Computed values

Q: What does PBEsol give for Al3NPAs (space group P3m1) (biaxially strained by +2% in the (0001) plane)?
A: The cell length a is 3.734 angstrom, the cell parameter along the c axis is 9.016 angstrom, the D_calc is 3.064 g cm⁻³, the mean nearest-neighbour (NN) spacing is 2.169 angstrom, the min. As–1NN distance is 2.380 angstrom and the longest center-to-vertex distance in the As coordination polyhedron is 2.439 angstrom.

Q: What does MACE-MPA-0 (machine-learned potential) give for Ag3NbS4 (space group P-43m)?
A: The frequency of the lowest Γ-point optical mode (negative values denote imaginary frequencies) is 42.00 cm^-1.

Task: estimate the GFN1-xTB (tight binding) result for AlGaP2 (space group Pmmn).
Answer: volume 17.9 Å³/atom

Q: What does PET-OMAD-S (machine-learned potential) give for PbHg2SeTe2 (space group Imm2)?
A: The volume is 36.0 Å³/atom.

Q: What does PBE give for TiSi (space group Cmmm)?
A: The cell length a is 3.639 angstrom, the lattice constant b is 4.214 angstrom, the cell parameter along the c axis is 3.813 angstrom, the D_calc is 4.314 g cm⁻³, the mean nearest-neighbour (NN) spacing is 2.635 angstrom and the min. Si–1NN distance is 2.635 angstrom.
Experimentally, TiSi (Pnma) has a density of 4.32 g/cm³ (X-ray).

Q: What does LAK give for Ba4TeSe3 (space group Pm-3m)?
A: The νH is 0.254, the vL (polycrystal) is 3.707 km/s, the transverse wave speed cT in a polycrystalline solid is 2.129 km/s and the Debye temperature from elastic constants is 206.0 K.

Task: estimate the MACE-MPA-0 (machine-learned potential) result for NiFe (space group Pm-3m).
Answer: volume 11.7 Å³/atom
Experiment gives NiFe (P4/mmm) a volume of 11.49 Å³/atom (diffraction).

Q: What does PBEsol give for Ca2TiSnO6 (space group P4/mmm) (pressure: 9 GPa)?
A: The volume is 11.6 Å³/atom.

Task: estimate the PBEsol result for CoRh2NiAl4 (space group I4mm).
Answer: calculated bandgap 0.00 eV

Q: What does PBE give for PbIn2ZrO6 (space group R32)?
A: The volume is 14.0 Å³/atom.

Q: What does PBEsol give for Be3CdS3Se (space group R3m)?
A: The E_form is -0.81 eV/atom.

Task: estimate the PBE result for Ta2Co3P (space group P63/mmc).
Answer: cell length a 4.824 angstrom and cell parameter along the c axis 7.459 angstrom